First-principles data

[PBE0@PBE] WO2Br2 (Pmma), +1% uniaxial strain along [100]: calculated direct band gap = 2.505 eV
[DFT-PBEsol] Pb2GaNbO6 (P4/mmm): calculated direct band gap = 1.127 eV
[HSE06@PBE] wurtzite BAs (P63mc), (0001) biaxial strain, ε = -2.4%: calculated direct band gap = 3.375 eV [expt.: unstrained BAs (zinc blende, F-43m): smallest direct gap = 4.12 eV (300 K, spectroscopic ellipsometry)]
[hybrid DFT (HSE06)] CuAu-ordered InGaP2 (P-4m2): calculated direct band gap = 1.644 eV [expt.: InGaP2 (alloy, F-43m): band gap = 1.9 eV (295 K)]